DFT results

Al4AsP3 (R3m)
functional: PET-MAD-S 1.6 (machine-learned potential)
formation energy: -0.70 eV/atom

B2Nb2Ta (P4/mbm), +1.5% biaxial strain in the (001) plane
functional: r²SCAN
atomic volume: 12.9 A^3/atom

1:2 ordered perovskite Ba3CaO9Ta2
functional: MACE-MPA-0 (machine-learned potential)
formation energy: -3.20 eV/atom

CN4Ti4V (R3m), +1% uniaxial strain along [0001], other dimensions held
functional: GGA-PBE
DOS near EF (about ±0.2 eV): 0.478 states/eV per atom
strain-induced change in total energy: 1.394 meV atom⁻¹
uniaxial stress σ (positive in tension): 4.946 GPa

tetragonal O3PbTi, -0.75% uniaxial strain along [001]
functional: GGA-PBE
average strain perpendicular to the loading direction: 0.140 %

FeNiPt2 (P4/mmm)
functional: DFT-LDA
magnetic moment per atom: 1.14 μB/atom

Se3TeZn4 (Cm)
functional: GGA-PBE
conduction-band effective mass: 0.10 m₀

In3GaSbAs3 (R3m)
functional: PET-OMat-S (machine-learned potential)
formation energy: -0.22 eV/atom

CSn (R3m)
functional: GGA-PBE
formation energy: 0.75 eV/atom

Hg5Se2Te3 (R3m)
functional: Stillinger-Weber (force field)
incompressibility: 46 GPa

NaAlSi (P4/nmm), -0.5% biaxial strain in the (110) plane
functional: GGA-PBE
unit cell dimension a: 4.131 angstrom
lattice parameter c: 7.312 angstrom
density ρ: 2.078 g/cm^3
avg. NN distance rNN: 2.754 angstrom
shortest Si–neighbor distance in the first coordination shell: 2.572 angstrom
maximum distance from Si to its first-shell neighbors: 2.572 angstrom
experimental value: unstrained NaAlSi (tetragonal anti-PbFCl type, P4/nmm): a = 4.125, c = 7.368 Å (single crystal, single-crystal X-ray diffraction)

Fe3Te3Tl (P63/m), +0.8% uniaxial strain along [0001]
functional: GGA-PBE
calculated bandgap energy: 0.00 eV

SbGaP2 (P-4m2)
functional: PET-OMat-S (machine-learned potential)
atomic volume: 25.2 A^3/atom

low cristobalite (O2Si), at 3 GPa
functional: GGA-PBEsol
unit cell dimension a: 4.800 angstrom
lattice parameter c: 6.547 angstrom
density ρ: 2.646 g/cm^3
avg. NN distance rNN: 1.620 angstrom
shortest Si–neighbor distance in the first coordination shell: 1.620 angstrom
maximum distance from Si to its first-shell neighbors: 1.623 angstrom
experimental value: O2Si (cristobalite, P41212) at ambient pressure: density = 2.26 g/cm³ (X-ray density, phase in fly ash sintered at 1200 C, X-ray diffraction); O2Si (α-cristobalite, P41212) at ambient pressure: a = 4.96, c = 6.94 Å

TiVO4 (P21/m), -4.5% biaxial strain in the (100) plane
functional: r²SCAN
magnetic moment per atom: 0.17 μB/atom

GaSe, sheet
functional: PBE0@PBE
calculated smallest direct gap: 3.593 eV